D03 Fe3Ga (space group Fm-3m) | SevenNet-0 (machine-learned potential) | mean atomic volume 12.0 Å3/atom; vs expt.: Fe3Ga (Pm-3m): volume = 12.67 Å³/atom (diffraction)
HfWN2 (space group P-6m2) | GGA-PBE | mean atomic volume 11.1 Å3/atom